Simulation summary

Q: What does r2SCAN give for orthorhombic VCaF<sub>5</sub> (Immm) (remark: not the ground state)?
A: The formation energy is -3.64 eV/atom.

Task: estimate the SOGGA result for hexagonal Mg<sub>5</sub>FeY<sub>3</sub> (P-62m) (remark: not the ground state).
Answer: formation energy 0.09 eV/atom

Task: estimate the r2SCAN+rVV10 result for hexagonal TiW<sub>2</sub>S<sub>6</sub> (P-6m2).
Answer: formation energy -1.12 eV/atom

Task: estimate the PBEsol result for monoclinic ordered CoSi<sub>0.5</sub>Ge<sub>0.5</sub> (P2<sub>1</sub>).
Answer: formation energy -0.49 eV/atom

Task: estimate the PBEsol result for hexagonal In<sub>2</sub>N (P6<sub>3</sub>mc).
Answer: formation energy 0.22 eV/atom

Task: estimate the PBEsol result for tetragonal Ga<sub>2</sub>LiPSe<sub>2</sub> (I-4m2).
Answer: formation energy -0.71 eV/atom

Task: estimate the r2SCAN result for rhombohedral In<sub>4</sub>B<sub>3</sub>N<sub>2</sub>As<sub>5</sub> (R3m).
Answer: formation energy 0.20 eV/atom

Task: estimate the PET-MAD-S 1.6+D3(BJ) (machine-learned potential) result for Hf3S5Te (P31m).
Answer: formation energy -1.75 eV/atom

Task: estimate the LAK result for CaIn2Pb (P4/mmm).
Answer: formation energy -0.33 eV/atom

Q: What does HSE06 give for InGa5P2As4 (P3m1) (remark: doubtful: it includes the strain energy of another functional's geometry)?
A: The formation energy is -0.42 eV/atom.

Task: estimate the PBEsol result for trigonal TaTiNb<sub>2</sub>C<sub>4</sub> (P3m1).
Answer: formation energy -0.18 eV/atom

Task: estimate the PBEsol result for trigonal Pt<sub>3</sub>Hf<sub>2</sub>Si<sub>4</sub> (P-3m1).
Answer: formation energy -0.63 eV/atom

Q: What does TM give for PtPd2Al (Fmmm) (remark: doubtful: it includes the strain energy of another functional's geometry)?
A: The formation energy is -0.63 eV/atom.

Q: What does r2SCAN+D3(BJ) give for Sb2SSe2 (P-3m1)?
A: The formation energy is -0.29 eV/atom.

Task: estimate the LDA result for rock salt zinc selenide (remark: doubtful: it includes the strain energy of another functional's geometry).
Answer: formation energy -0.40 eV/atom
Experimentally, ZnSe (F-43m) has a formation enthalpy of -160 kJ/mol (298 K, thermochemical tables).

Q: What does LDA give for tetragonal Rh<sub>2</sub>Sr<sub>2</sub>GeSi (P4mm) (remark: doubtful: it includes the strain energy of another functional's geometry)?
A: The formation energy is -0.75 eV/atom.

Q: What does PET-OMat-S+D3(BJ) (machine-learned potential) give for tetragonal CSe<sub>2</sub> (carbon diselenide) (P4<sub>2</sub>/mnm)?
A: The formation energy is 0.74 eV/atom.

Task: estimate the revTPSS result for cubic CdSc<sub>2</sub>S<sub>4</sub> (Fd-3m).
Answer: formation energy -1.61 eV/atom

Task: estimate the LDA result for Ag2Zn3In3 (R32).
Answer: formation energy 0.07 eV/atom

Task: estimate the HSE06 result for monoclinic Ag<sub>6</sub>Si<sub>2</sub>O<sub>7</sub> (silver pyrosilicate) (C2/m) (remark: doubtful: it includes the strain energy of another functional's geometry).
Answer: formation energy -1.19 eV/atom

Task: estimate the HSE06 result for Mn7Co (R-3m).
Answer: formation energy 0.19 eV/atom

Q: What does r2SCAN give for orthorhombic AgMg<sub>2</sub>F<sub>5</sub> (Cmcm)?
A: The formation energy is -3.12 eV/atom.

Q: What does HSE06 give for U2PdC2 (I4/mmm) (remark: doubtful)?
A: The formation energy is -0.59 eV/atom.

Task: estimate the r2SCAN result for tetragonal Ni<sub>3</sub>V<sub>2</sub> (I4/mmm).
Answer: formation energy -0.15 eV/atom